Calculated properties

| Formula | Symmetry | Case | Theory | Remark | CBM effective mass [m0] | expt. |
|---|---|---|---|---|---|---|
| anti-K2NiF4-type As2Ca4O | - | (100) biaxial strain, ε = +1.5% | GGA-PBEsol | - | 0.26 | - |
| GeI6Pb2 | R-3m, no. 166 | - | rev-vdW-DF2 | - | 0.40 | - |
| IrLiSiZr | F-43m, no. 216 | - | r2SCAN meta-GGA | - | 0.44 | - |
| Hg3Mg2S6Zn | P3m1, no. 156 | at a pressure of 2 GPa | EV93 | - | 0.18 | - |
| BaN2O8Si | C2/m, no. 12 | - | BEEF-vdW | - | 0.79 | - |
| COTe | R3m, no. 160 | -1% strain applied along the [11-20] axis | rVV10 | doubtful | 0.94 | - |
| KCO2H | Cmcm, no. 63 | (100) biaxial strain, ε = +2% | r2SCAN meta-GGA | - | 1.80 | - |
| Pb3CdTe4 | R-3m | - | r2SCAN meta-GGA | - | 0.15 | - |
| O8P2SrZr | P-3m1, no. 164 | - | r2SCAN meta-GGA | - | 0.83 | - |
| Sc2In2GaN5 | R3m | at 20 GPa | GGA-PBEsol | - | 0.52 | - |
| F4MnZn | P-1, no. 2 | - | GGA-PBEsol | not the ground state | 0.46 | - |
| 6H-ZnS | P63mc | -1.5% uniaxial strain along [11-20] | GGA-PBEsol | - | 0.17 | unstrained ZnS (F-43m): electron mass = 0.2 m_e (infrared cyclotron resonance in pulsed fields) |
| CsRbZnH4 | Cmcm | - | r2SCAN meta-GGA | - | 0.39 | - |
| AlAsIn2P2 | P3m1, no. 156 | - | r2SCAN meta-GGA | - | 0.10 | - |
| chalcopyrite silver aluminum sulfide | - | [110], [001] shear strain component = +4.5% | GLLB-SC | - | 0.25 | - |
| half-Heusler GePtTi | - | (110) biaxial strain, ε = +2.4% | r2SCAN meta-GGA | doubtful | 0.55 | - |
| C4H10F4GeS2 | P21/c | at 4.5 GPa | MS0 | - | 2.48 | - |
| Al2Cu4InS4ScSe4 | C2, no. 5 | (100) biaxial strain, ε = +2% | r2SCAN meta-GGA | - | 0.20 | - |
| chalcopyrite silver gallium sulfide | - | (100) biaxial strain, ε = +2.4% | r2SCAN meta-GGA | - | 0.17 | - |
| lead hafnate | Ima2, no. 46 | [001], [010] shear strain component = +4.5% | r2SCAN meta-GGA | - | 0.41 | - |
| AlO3Si | P-31m, no. 162 | -1% strain applied along the [1-100] axis | TASK | doubtful | 1.32 | - |
| C6H8B2O4 | P-1, no. 2 | - | HSE06+D3 | - | 1.67 | - |
| GaN8ScY6 | P2/m, no. 10 | - | GGA-PBEsol | doubtful: the gap is so narrow that the bands may be inverted | 0.17 | - |
| O4PbW | P213, no. 198 | constrained to the WSnO4 lattice | r2SCAN meta-GGA | - | 3.03 | - |